First-principles data

- thortveitite-type dimagnesium diphosphate, (1 1 0) face, 15.0 Å film: PBE theoretical band gap Eg 5.02 eV
- Al2Ru (No. 139), (1 0 0) face, 7.9 Å film: PBEsol (remark: doubtful: it includes the strain energy of another functional's geometry) surface energy σ 2.72 J m⁻²
- BeZn2S3 (P3m1): HSE06@PBE theoretical band gap Eg 4.01 eV
- rock-salt PbTe (Fm-3m), Se substituting for Te, 1 in 16: SevenNet-l3i5 (machine-learned potential) substitution energy E_sub -0.22 eV
- Au (gold) (No. 139), substitutional zinc atom, under +1.6% of biaxial strain in the (001) plane, 1 in 27: PBE (remark: doubtful: the k-mesh, or the interpolation on it, may be too coarse) N(E) within ~0.4 eV of EF 0.285 states/eV per atom
- N5Ti3Zr2 (No. 166), substitutional vanadium impurity at the titanium site (site 1 of 2), 1 in 12: PET-OMat-S (machine-learned potential) substitution energy E_sub 1.60 eV
- w-boron nitride, (10-10) face, 6.6 Å film: HSE06@PBE ionization energy 6.57 eV
- paraelectric caesium dihydrogen phosphate: PBE atomic volume 15.5 Å^3/atom [experiment: volume = 14.67 Å³/atom (diffraction)]
- MnO4V (No. 65): LDA total magnetic moment per atom 0.49 Bohr magnetons per atom
- δ-CsPbI3 (Pnma), (010) surface, 9.5 Å film: PBEsol surface energy σ 0.16 J m⁻²
- Sc2AlN3 (C2/m): PBE mh* (harmonic average over directions) 0.400 m₀
- Ga5As4Sb (Cm): PBEsol cell length a 7.050 angstrom, lattice parameter b 4.070 angstrom, cell length c 16.79 angstrom
- InAlN2 (P3m1), O substituting for N (next to 1 Al and 3 In), under +1% of biaxial strain in the (0001) plane (on the ordered crystal's own axes), 25% O: PBEsol cell length a 3.340 angstrom, cell length c 5.556 angstrom, mean dopant–neighbour distance over the 4 closest atoms 2.138 angstrom, change in cell volume per atom 2.756 %
- O4TiV (No. 8): revPBE+U maximum local spin moment 1.041 μB
- InGaAl3As5 (R3m), Sn substituting for In, 1 in 4: r2SCAN substitution energy E_sub 1.39 eV
- C4MoZr3 (No. 12), (0 1 0) face, 8.1 Å film: PBEsol workfunction 3.37 eV